| crystal | symmetry | method | result | experimental value |
|---|---|---|---|---|
| hexagonal barium manganite | No. 186 | r2SCANh | calculated smallest direct gap 3.68 eV | - |
| hexagonal Sc5Ge3 | No. 193 | LAK | unit-cell parameter a 8.008 Å; unit-cell edge length c 5.915 Å | a = 7.94, c = 5.88 Å (hexagonal) |
| rocksalt tantalum carbide | - | rVV10 | unit-cell parameter a 4.506 Å | a = 4.456 Å (fcc, 298 K) |
| Cr3Si | Pm-3n | DFT-PBE | E_form -0.3 eV atom⁻¹ | formation enthalpy -138.1 kJ/mol (A15) |
| GaF3 | R-3c | B3LYP | E_form -2.8 eV atom⁻¹ | formation enthalpy -1163.2 kJ/mol (298 K) |
| BGO (bismuth germanate) | - | vdW-DF-cx | K_0 58 GPa | - |
| orthorhombic calcium stannate | No. 62 | rVV10 | unit-cell parameter a 5.769 Å; b-axis lattice constant 8.005 Å; unit-cell edge length c 5.582 Å | a = 3.93 Å (E2_1 (perovskite type), on the paper's own axes) |
| orthorhombic chromium monoboride | - | vdW-DF2 | E_form -0.3 eV atom⁻¹ | formation enthalpy -75.4 kJ/mol (orthorhombic) |
| rocksalt rubidium hydride | No. 225 | PBE0 | cell volume per atom 27 Å³ per atom | volume 27.50 Å³/atom (diffraction) |
| aragonite calcium carbonate | No. 62 | HSE06+D3 | calculated smallest direct gap 6.26 eV | - |
| tetragonal barium manganese arsenide | No. 139 | rev-vdW-DF2 | longitudinal sound velocity 3.97 km s⁻¹; speed of sound (shear) 2.31 km s⁻¹; Debye temp. 273 K | Debye temperature 246 K (tetragonal ThCr2Si2-type, calorimetric, low-temperature heat capacity) |
| hcp cadmium | - | optB86b-vdW | cell volume per atom 22 Å³ per atom | volume 21.59 Å³/atom (diffraction) |